Computed values

optB86b-vdW predicts that Pb2BrF3 (space group P-3m1) has a volume of 19.2 Å³/atom. r2SCAN predicts that AgBa2InTe4 (space group I-42m) has a volume of 33.8 Å³/atom. HSE06 gives Ca2BN2Cl (space group R-3m) a volume of 17.7 Å³/atom. When Ca2BN2Cl (Pnma) is measured, the volume is 16.94 Å³/atom (diffraction). r²SCAN+U gives Cs2CrBr4 (space group P4/mmm) a volume of 44.1 Å³/atom. PBE gives La5Tl3Br (space group P63/mcm) a volume of 32.4 Å³/atom. HSE06 predicts that KFeO2 (space group I-42d) has a volume of 15.9 Å³/atom. In experiments on KFeO2 (Pbca), the volume is 15.55 Å³/atom (diffraction). rev-vdW-DF2 predicts that CdGaCl4 (space group P-1) has a volume of 27.0 Å³/atom. r2SCAN predicts that Zr9Ni2P4 (space group P4/mbm) has a volume of 17.9 Å³/atom. Experiment gives Zr9Ni2P4 (P4/mbm) a volume of 17.74 Å³/atom (296 K, diffraction). r²SCAN0 predicts that NaBF4 (space group I41/a) has a volume of 10.5 Å³/atom. Measurements on NaBF4 (Cmcm) find a volume of 12.11 Å³/atom (diffraction). rev-vdW-DF2 predicts that PbSnBr4 (space group P21) has a volume of 32.8 Å³/atom. r²SCANh predicts that ThSn2O6 (space group P-31m) has a volume of 13.8 Å³/atom. PBE gives HoNiC2 (space group Amm2) a volume of 12.1 Å³/atom. When it is measured, the volume is 11.90 Å³/atom (diffraction).